hybrid DFT (HSE06) run on monoclinic Cs2ScInTe4 [C2] finished: calculated smallest direct gap = 2.709 eV
hybrid DFT (HSE06) run on BaLaAgS2Se [Cmcm] finished: calculated smallest direct gap = 2.683 eV
DSH run on monoclinic InSiTe3 [C2/m] finished: calculated smallest direct gap = 1.351 eV
hybrid DFT (HSE06) run on tetragonal RbAgZnO2 [I4mm] finished: calculated smallest direct gap = 1.381 eV
hybrid DFT (HSE06) run on orthorhombic PbHgTe2 [Pmn21], external pressure of 1 GPa finished: calculated smallest direct gap = 1.108 eV
hybrid DFT (HSE06) run on orthorhombic Ga3Al2P3Sb2 [Imm2], ε_biax = -3% in the (001) plane, all other strains zero finished: calculated smallest direct gap = 0.829 eV
hybrid DFT (HSE06) run on CdSiP2 chalcopyrite, external pressure of 1 GPa finished: calculated smallest direct gap = 2.005 eV; vs experimental value: CdSiP2 (chalcopyrite, I-42d) at ambient pressure: smallest direct gap = 2.65 eV (293 K, thermoreflectance)
hybrid DFT (HSE06) run on In2GaP2As [I-4m2], +3% biaxial strain in the (001) plane, other dimensions held finished: calculated smallest direct gap = 0.883 eV
r2SCAN+D3(BJ) run on MgZnO2 [P-3m1], +1% uniaxial strain along [0001], other dimensions held finished: calculated smallest direct gap = 2.520 eV; vs experimental value: MgZnO2 (alloy, P63mc): band gap = 4.5 eV (film)
hybrid DFT (HSE06) run on hexagonal RbZnP [P63/mmc] finished: calculated smallest direct gap = 1.405 eV
DD-PBE0 run on CsSnF2Br [Cm], -1.5% uniaxial strain along [010] finished: calculated smallest direct gap = 5.076 eV
r2SCANh run on orthorhombic CsInBr3 [Imm2], ε_biax = -4.5% in the (001) plane, all other strains zero finished: calculated smallest direct gap = 3.607 eV
DFT (LDA) run on monoclinic Rb2SeBr4I2 [C2/m] finished: calculated smallest direct gap = 1.415 eV
TPSS run on BaS3 [P-421m] finished: calculated smallest direct gap = 1.666 eV; vs experimental value: BaS3 (P-421m): optical gap = 2.6 eV (give or take 0.1, at room temperature, from a Tauc plot of transmittance, on a polycrystalline film)
DD-RSH-CAM run on trigonal KInRuH6 [P312] finished: calculated smallest direct gap = 4.526 eV
r2SCAN+D3(BJ) run on GaBNAs [P-6m2] finished: calculated smallest direct gap = 0.493 eV
hybrid DFT (HSE06) run on monoclinic Sr4GeSeI2 [P2/m], cell parameters taken from Sr4GeTeI2 finished: calculated smallest direct gap = 0.759 eV
DFT-PBEsol run on cubic BaLu2O4 [Fd-3m], cell parameters taken from BaY2O4 finished: calculated smallest direct gap = 3.043 eV
DFT (r2SCAN) run on Sr4Ti3O10 [I4/mmm], -0.8% biaxial strain in the (110) plane finished: calculated smallest direct gap = 2.582 eV
vdW-DF2 run on GaAlB2P4 [Amm2], on the lattice of GaAlB2As4 finished: calculated smallest direct gap = 0.834 eV
DFT-PBEsol run on layered LiCoO2 [R-3m], +3.6% uniaxial strain along [1-100], other dimensions held finished: calculated smallest direct gap = 0.943 eV
hybrid DFT (HSE06) run on hexagonal La2O3, [1-100], [0001] shear strain component = +5.4% finished: calculated smallest direct gap = 5.404 eV; vs experimental value: La2O3 (C-form, Ia-3): optical gap = 5.6 eV (film, onset of strong absorption, UV absorption edge)
DFT-PBEsol run on tetragonal InAl4P5 [I-4] finished: calculated smallest direct gap = 1.969 eV
TASK run on tetragonal Ga2PSb [I-42d] finished: calculated smallest direct gap = 1.727 eV